Formula, Symmetry, Functional, Result, measured
MgGeO3, C2/m, HSE06@PBE, theoretical smallest direct gap 4.449 eV, "MgGeO3 (Pbca): optical gap 5.68 eV (polycrystal, 295 K, diffuse reflectance)"
bcc Ti, -, DFT (PBE), volume 17.2 Å³ per atom, "volume 17.68 Å³/atom (298 K, diffraction)"